Calculated properties

Crystal	Symmetry	Case	Theory	Remark	Result	experiment
MgHg3S2Se2	R3m	-	OFR2	-	calculated electronic band gap 0.00 eV	-
C8H18N2O4	C2/m, #12	at 1.5 GPa	rVV10	-	calculated minimum direct energy gap 4.751 eV	-
Cs3BiO4	Imm2, #44	-	BEEF-vdW	-	V/N 30.1 Å³/atom	-
Zr2IrCo	R-3m, #166	shear strain of +0.75% between the [110] and [001] directions	PBEsol	-	average distance from each atom to its closest neighbor 2.777 Å; distance from cobalt to the closest atom in its first coordination shell 2.776 Å; d_max from Co to its first coordination shell 2.797 Å	-
RbCaSbI6	P312	-	HSE06	-	formation energy per atom -1.21 eV atom⁻¹	-
CuAu-ordered InGaP2	P-4m2	-	LDA	-	hole effective mass (harmonic mean over directions) 0.129 m_e	-
3R-GaSe	-	+1.6% uniaxial deformation along [1-100]	PET-OMat-S+D3(BJ) (machine-learned potential)	-	V/N 24.7 Å³/atom	unstrained GaSe (P63/mmc): volume = 24.24 Å³/atom (diffraction)
PtB	Cmcm, #63	constrained to the NiB lattice	optB88-vdW	-	DOS within ~0.2 eV of E_F 0.172 states/eV per atom; mean magnitude of the group velocity on the Fermi surface 9.012 10⁵ m/s	-
MnPSe4	C2/m, #12	-	r²SCAN+rVV10	-	formation energy per atom -0.34 eV atom⁻¹	-
NbZrW2C4	Imma, #74	Imma configuration, 46% heteroatomic pairs	HSE06	doubtful: it includes the strain energy of another functional's geometry	formation energy per atom -0.35 eV atom⁻¹	-
LiNaPb2Cl6	R3, #146	R3 configuration, 12% heteroatomic pairs	PET-OMAD-S (machine-learned potential)	-	relative energy vs. the R3 ordering with 100% heteroatomic pairs 27.33 meV/atom	-
Fe3GaTl2	P4/mmm, #123	-	MS-PBEl	-	calculated electronic band gap 0.00 eV	-